DFT results

## Rb2HfBr4I2 (space group C2/m)
HISS results
computed electronic band gap: 4.32 eV

## TiZr2 (space group P6/mmm, no. 191)
r2SCAN+D3(BJ)-ATM results
atomic volume: 20.5 Å^3/atom

## Hf2CuPdAl2 (space group C2/m, no. 12)
PBEsol results
remark: without LO-TO splitting
ω_max(Γ): 443 cm⁻¹

## NaAgC2 (space group P-6m2)
HSE06 results
atomic volume: 22.6 Å^3/atom

## CsRbSrS2O8 (space group R3m)
PBEsol results
remark: without LO-TO splitting
ω_max(Γ): 1137 cm⁻¹

## tetradymite-type Bi2Te2Se (space group R-3m), +3% uniaxial strain along [1-100], other dimensions held
rVV10 results
remark: without LO-TO splitting
ω_max(Γ): 137 cm⁻¹
expt.: Bi2Te2Se (R-3m): highest zone-centre phonon = 155 cm⁻¹ (at 10 K, by Raman scattering, on a single crystal)

## Sr2MgCu (space group P4mm, no. 99)
HSE06 results
elastic Debye temperature θD: 203.2 K

## Hf3ZrSe8 (space group P-3m1, no. 164)
r2SCAN+rVV10 results
lowest zone-center optical phonon frequency (negative if imaginary): 14.93 cm⁻¹